DFT results

[r2SCAN meta-GGA] Rb2Te3 (Pnma, No. 62): electronic permittivity = 7.64
[PET-MAD, anharmonic (SCPH), static frequency at 300 K, on a structure that the potential relaxed and DFT didn't] ThZrF8 (P-4, No. 81), temperature: 300: static frequency of the lowest optical mode at Γ at 300 K by SCPH in a learned potential = 69 cm⁻¹
[r²SCAN, from the optical spectrum] Ni4Zn3Ge (Im-3m): plasma energy of the free electrons = 5.53 eV
[HSE06 hybrid DFT] LuAgCd2Te4 (I-42m, No. 121): calculated band gap = 2.20 eV
[r²SCAN+rVV10] Y2Te5O13 (P-1, No. 2): density = 5.64 g/cm³, energy above competing phases = 5 meV/atom, cohesive energy = 4.83 eV/atom
[DFT (PBEsol)] Ti4CdInC2 (P-6m2, No. 187): density = 6.29 g/cm³, states at Fermi level = 0.46 per eV per atom
[r²SCAN+rVV10] B3 BeTe (remark: without LO-TO splitting): highest zone-center phonon = 462 cm-1 [experiment: BeTe (F-43m): highest zone-centre phonon = 461 cm⁻¹ (film, Raman scattering)]
[r²SCAN+D4] MoP2Se2 (P63/mmc, No. 194): magnetic moment = 0.00 μB/atom
[r2SCAN meta-GGA] Th2AsS (P4/mmm, No. 123): formation energy = -1.80 eV/atom
[r²SCAN+rVV10] CsZnCl3 (Amm2, No. 38): magnetic moment = 0.00 μB/atom
[r2SCAN meta-GGA] RbIrSi (P4/nmm, No. 129): magnetic moment = 0.00 μB/atom
[at 0 K, r²SCAN+rVV10] CdIBr (P63mc, No. 186): largest clamped Pockels coefficient r = 0.74 pm/V, largest clamped n³r = 6.3 pm/V, clamped n³r over the permittivity along the field in the best direction = 1.10 pm/V